Calculated properties

Crystal  Symmetry  System  Theory  Remark  Volume [Å^3/atom]  experiment
BaTa₄O₆  #123  -  SCAN+rVV10  -  12.8  -
HfZrPdS₆  #1  -2% equibiaxial strain in (010)  HSE06+D3  -  20.8  -
Hf₂RuPdP₂  #122  -  DFT (PBEsol)  -  17.3  -
inverse spinel dimagnesium titanate  #74  +3% equibiaxial strain in (010)  DFT (PBEsol)  -  11.2  -
BaMgO₂  #123  -  MACE-MPA-0 (machine-learned potential)  -  17.3  -
orthorhombic tridymite (silicon(IV) oxide)  #20  -  DFT (PBEsol)  -  15.4  volume = 15.08 Å³/atom (diffraction)
Ni5AgIn9  P31m  -  DFT (PBEsol)  -  18.0  -
Mo₈Ni  #139  -  EAM (force field)  -  15.3  -
Pb6S5Se  C2/m  -1.6% uniaxial strain along [100]  DFT (r2SCAN)  -  27.0  -
Ir6Al5Si  Cmmm  -  SevenNet-l3i5 (machine-learned potential)  -  13.7  -
Pt₇Co  #139  -  DFT (r2SCAN)  not the ground state  14.9  -
CsSiN  #129  -  r2SCAN-L  -  32.5  -
rhombohedral polonium  -  -  DFT (r2SCAN)  doubtful  37.1  volume = 36.61 Å³/atom (diffraction)
Pb₃SnSe₄  #12  at 3 gigapascals  hybrid DFT (HSE06)  -  27.4  -
UGeO4  I41/amd  -  DFT (r2SCAN)  -  13.6  UGeO4 (I41/a): volume = 12.09 Å³/atom (diffraction)
zinc aluminum selenide  #166  -  DFT-LDA  -  22.8  ZnAl2Se4 (I-4): volume = 23.58 Å³/atom (diffraction)
Fe₂PtNiN  #123  at 10 gigapascals  SevenNet-0 (machine-learned potential)  -  10.7  -
BaSrZrTaO6  P4/nmm  -  DFT (PBEsol)  -  13.8  -
Ti₆Al₂P  #189  -  PET-OMat-S (machine-learned potential)  -  16.4  -
Ir₃Fe₃Pd  #63  at 6 gigapascals  DFT (r2SCAN)  -  13.2  -
Fe₇Pb  #139  -  PET-OMat-S (machine-learned potential)  -  13.1  -
Ce2Ir3PdSi4  P-4m2  -  DFT (r2SCAN)  doubtful  17.3  -
Zn7Cu  Fmmm  -  DFT (PBEsol)  -  13.6  -
Cs₄Ag₂AsBi  #38  -  DFT (PBEsol)  -  38.8  -
Sn₂Sb₃O₁₀  #12  -  DFT (r2SCAN)  doubtful  13.4  -
LuGa₂Al₄P₇  #44  at 0.5 gigapascals  CHGNet 0.3.0 (machine-learned potential)  -  21.7  -
Bi6O8S  R-3  -  DFT (PBEsol)  -  17.4  -
La₂NiZn₃  #25  -  DFT (PBEsol)  -  21.0  -
Ba₄Sr₃MgSi₄  #6  -  DFT (PBEsol)  -  32.6  -
C₁₀H₆Te₂  #2  -2.4% equibiaxial strain in (001)  PET-OMAD-S+D3(BJ) (machine-learned potential)  -  11.2  unstrained C10H6Te2 (P-1): volume = 13.11 Å³/atom (298 K, diffraction)
TaSn₂PtS₈  #10  -0.5% equibiaxial strain in (001)  r2SCAN+rVV10  -  21.4  -
PdRh₃Ni₄As₂P₂  #1  -  DFT (PBEsol)  -  12.5  -